crystal & symmetry & case & method & remark & result & observed \\
\hline
Pb₂ZrTiO₆ (PZT 50/50) & Amm2, No. 38 & - & PBE+U & - & hole mass (harmonic mean over directions) 0.579 m_e & - \\
cadmium zinc oxide (CdZnO₂) & Pmc2₁, No. 26 & uniaxial strain ε = +3% along [001] & RPBE & - & energy relative to the unstrained cell 4.058 meV/atom; uniaxial stress, positive in tension 3.085 GPa & - \\
TiO₂ (titanium dioxide) & P4₂/mnm, No. 136 & same cell size and shape as SnO₂ & DFT-PBE & - & shear modulus (Hill average) 65.65 GPa; Young's modulus (Hill average) 152.1 GPa; elastic constant C11 116.5 GPa; elastic constant C12 9.33 GPa; elastic constant C13 76.52 GPa & unstrained TiO2 (P42/mnm): shear modulus = 111.6 GPa (Hill average of measured elastic constants); unstrained TiO2 (rutile, P42/mnm): Young's modulus = 290 GPa, C11 = 266 GPa (single crystal), C12 = 177.96 GPa (single crystal, 298 K), C13 = 149.6 GPa (single crystal, 298 K, adiabatic) \\
ScTaO₄ (scandium tantalate) & I-4m2, No. 119 & - & DFT-PBEsol & - & hole mass (harmonic mean over directions) 1.732 m_e; shear modulus (Hill average) 55.50 GPa; Young's modulus (Hill average) 150.8 GPa; elastic constant C11 399.3 GPa; elastic constant C12 102.2 GPa & - \\
Ruddlesden–Popper Sr₃Ti₂O₇ & - & -2.4% strain along [110], no Poisson relaxation & rigid-ion Morse (force field) & - & energy relative to the unstrained cell 6.433 meV/atom; uniaxial stress, positive in tension -6.761 GPa & - \\
Si₃Ge₂Sn & Imm2, No. 44 & (001) biaxial strain, ε = +1.2% & GFN1-xTB (tight binding) & - & volume 24.5 Å³ per atom & - \\
β-germanium nitride & - & (0001) biaxial strain, ε = +2.4% & MS2 & - & volume 13.2 Å³ per atom & - \\
Sc₅SbSe₉ & - & 2D sheet & LAK & - & calculated smallest direct gap 1.508 eV & - \\
Ge₃Si₁₃ & Pm, No. 6 & (001) biaxial strain, ε = +0.75% & PBE0@PBE & - & calculated band gap 1.75 eV & - \\
TaBi₂SbO₁₀ & P4mm, No. 99 & - & DFT-PBE & doubtful: it includes the strain energy of another functional's geometry & formation energy -0.91 eV per atom & - \\
Cd2Zn3S4Se & R3m & -3.6% biaxial strain in the (0001) plane, other dimensions held & DFT-PBEsol & - & mean distance to the nearest neighbour 2.339 Å; shortest distance from S to its first shell of neighbours 2.270 Å; longest distance from S to its first shell of neighbours 2.447 Å & - \\
Sr-Sn compound SrSn₂ & P6/mmm, No. 191 & same cell size and shape as SrGa₂ & SCAN & doubtful & mean Fermi velocity 6.711 10⁵ m/s & - \\
stishovite (silica) & P4₂/mnm, No. 136 & - & DFT-PBEsol & - & mean electron effective mass 0.43 electron masses & SiO2 (amorphous): electron mass = 0.5 m_e (film, tunnelling effective mass, thermally grown thin oxide, Fowler-Nordheim tunnelling) \\
hcp Al & P63/mmc & -1.6% biaxial strain in the (0001) plane & DFT-PBE & - & lowest optical phonon at the zone centre (negative if imaginary) 139.2 cm⁻¹ & - \\
InGaPAs & Cm, No. 8 & +1.5% strain along [010], no Poisson relaxation & DFT-PBEsol & - & mean distance to the nearest neighbour 2.446 Å; shortest distance from P to its first shell of neighbours 2.363 Å; longest distance from P to its first shell of neighbours 2.563 Å & - \\
InB₇N₈ & Pmm2, No. 25 & - & DFT (LDA) & - & density of states within about 0.4 eV of the Fermi level 0.042 states/eV per atom & - \\
Ga₄SeS₃ & P3m1, No. 156 & uniaxial strain ε = -1.2% along [1-100] & HSE06@PBE & - & calculated smallest direct gap 2.265 eV & - \\
LiCr2InF8 & I422 & +2.4% biaxial strain in the (001) plane, other dimensions held & DFT-PBE & doubtful & hole mass (harmonic mean over directions) 5.091 m_e & - \\
W3MoSe4Te4 & Pmm2 & - & PBE+D3(BJ) & - & mean electron effective mass 0.58 electron masses & - \\
tantalum chromium nitride (TaCrN₂) & P-6, No. 174 & - & DFT-PBEsol & - & density of states within about 0.4 eV of the Fermi level 0.503 states/eV per atom; spin polarisation near the Fermi level 56.23 %; largest spin moment on one atom 1.471 μB & - \\
SiGe & Pm, No. 6 & (001) biaxial strain, ε = +2% & GFN1-xTB (tight binding) & - & volume 23.8 Å³ per atom & - \\
platinum nickel silicide (PtNi₃Si₄) & Pm, No. 6 & (001) biaxial strain, ε = -1.5% & DFT-PBE & - & density of states within about 0.2 eV of the Fermi level 0.286 states/eV per atom & - \\
rubidium gallium copper nitride (RbGaCuN₂) & P-4m2, No. 115 & uniaxial strain ε = +2% along [001] & DFT (LDA) & doubtful & mean transverse strain -0.575 % & - \\
rhombohedral KNbO3 & R3m & - & DFT-PBE & - & lattice constant a 5.735 Å; lattice constant c 7.060 Å; density 4.459 g/cm³; mean distance to the nearest neighbour 2.071 Å; shortest distance from O to its first shell of neighbours 1.893 Å; longest distance from O to its first shell of neighbours 1.893 Å & KNbO3 (Amm2): density = 4.64 g/cm³ (298 K) \\